First-principles data

We ran r²SCAN on ZnTi2Te4 [#12] and found that its elastic Debye temperature is 222.4 K.

We ran GW (G₀W₀@r2SCAN) on Ca5MgTe5S [Cm] (+0.75% biaxial strain in the (100) plane) and found that its calculated smallest direct gap is 3.574 eV.

We ran GGA-PBEsol on Fe3Ir3Co8 [#65] and found that its volume is 11.4 Å³/atom.

We ran PET-OMat-S (machine-learned potential) on monoclinic cobalt monogermanide and found that its formation energy is -0.22 eV/atom.

We ran SCC-DFTB+LJ (tight binding) on C7H8S [#4] (+3.6% biaxial strain in the (010) plane) (remark: doubtful) and found that its mean electron effective mass is 7.48 m_e.

When HHgOF [#31] is calculated with RPA@r2SCAN, the formation energy is -1.03 eV/atom.

When MnCo2Ni [#123] is calculated with PBEsol+DMFT, the largest lasting moment of a d shell in the paramagnet is 2.476 μB and the largest instantaneous moment of a d shell is 2.981 μB.

When Sr3Au6Zn3AlGa2 [F222] (-1.5% biaxial strain in the (010) plane) is calculated with r²SCAN, the volume is 21.3 Å³/atom.

We ran r²SCAN on NaLiCuF6 [#163] and found that its volume is 11.6 Å³/atom.

We ran GGA-PBEsol on Cu4Zn3 [Immm] and found that its bulk modulus is 141 GPa.

We ran DFT-LDA on TaPt2Se3Te3 [Cm] (at 8 GPa) and found that its density of states within about 0.2 eV of the Fermi level is 0.489 states/eV per atom.

When LaAuSbBi [Pmm2] is calculated with PET-OMAD-S (machine-learned potential), the volume is 26.1 Å³/atom.

When Cs2TlCl5 [#107] (+1.5% uniaxial strain along [110], other dimensions held) is calculated with r²SCAN, the calculated smallest direct gap is 2.788 eV.

When ScCr5N6 [#12] (at 4 GPa) is calculated with r²SCAN, the lattice constant a is 5.162 Å, the lattice constant b is 8.939 Å, the lattice constant c is 5.159 Å, the density is 5.755 g/cm³, the mean distance to the nearest neighbour is 2.054 Å and the mean distance from the Cr site to its 6 nearest neighbours is 2.093 Å.

We ran DD-r2SCANH on C17H13F3O5S [#2] (at 1 GPa) and found that its calculated band gap is 3.36 eV.

When NbVI6 [P-31m] is calculated with LAK (remark: doubtful: it includes the strain energy of another functional's geometry), the formation energy is -0.90 eV/atom.

We ran HSE06+D3(BJ) on CaS2C2O6F6 [R-3] (+2.4% biaxial strain in the (0001) plane) and found that its calculated band gap is 8.52 eV.

When W5MoN6 [P3m1] is calculated with MACE-MPA-0 (machine-learned potential), the lowest optical phonon at the zone centre (negative if imaginary) is 30.43 cm⁻¹.

We ran r²SCAN on Y4SnBiS2 [#10] and found that its volume is 26.0 Å³/atom.

We ran r²SCAN on Mn3FePdNi3 [#99] and found that its density of states within about 0.2 eV of the Fermi level is 0.450 states/eV per atom, its spin polarisation near the Fermi level is -37.96 % and its largest spin moment on one atom is 4.001 μB.

We ran PET-OMat-S (machine-learned potential) on Sc4Fe3Pd [#65] (remark: doubtful: it relaxed to a cell whose proportions differ from the given one's by over 8%) and found that its volume is 15.9 Å³/atom.

We ran HSE on Pb2CoTeO6 [R-3] (+1.2% uniaxial strain along [0001]) and found that its largest spin moment on one atom is 2.749 μB, its energy relative to the unstrained cell is 0.899 meV/atom and its uniaxial stress, positive in tension is 1.984 GPa. Experimentally, unstrained Pb2CoTeO6 (monoclinic ordered double perovskite, P21/c) has an ordered moment of 2.43 μB (for Co, 5 K, neutron powder diffraction).

We ran EV93 on ScHfTaO6 [#163] (-2.25% biaxial strain in the (0001) plane, other dimensions held) and found that its calculated band gap is 3.95 eV.

We ran SOGGA on Ti5Se4 [#87] (at 2.5 GPa) and found that its volume is 16.9 Å³/atom.

When Ag3MnF7 [Cm] is calculated with HSE, the net magnetic moment is 0.27 μB/atom.

When SrAuO2 [C2/m] (-1% uniaxial strain along [010]) is calculated with MS-B86bl, the energy relative to the unstrained cell is 0.793 meV/atom and the uniaxial stress, positive in tension is -1.374 GPa.

We ran r²SCAN on TiSn3O8 [#71] and found that its calculated band gap is 2.47 eV.

When YGaSe3 [#62] is calculated with SCAN0, the calculated band gap is 2.19 eV.

We ran r²SCAN on KLiNb2S6 [#146] (+1% biaxial strain in the (10-10) plane) and found that its lattice constant c is 23.47 Å, its density is 2.675 g/cm³, its mean distance to the nearest neighbour is 2.447 Å, its shortest distance from K to its first shell of neighbours is 3.258 Å, its longest distance from K to its first shell of neighbours is 3.282 Å and its strain normal to the (10-10) plane is -0.409 %.

When Cs4CdZnPb2 [#12] is calculated with GGA-PBEsol, the hole mass (harmonic mean over directions) is 0.574 m_e.

When PbHg3S3Te [#160] (on the lattice of PbCd3S3Te) is calculated with r²SCAN (remark: doubtful: the gap is so narrow that the bands may be crossed or inverted), the calculated smallest direct gap is 0.189 eV.

We ran BEEF-vdW on In4SnSe4 [#205] and found that its mean electron effective mass is 0.10 m_e.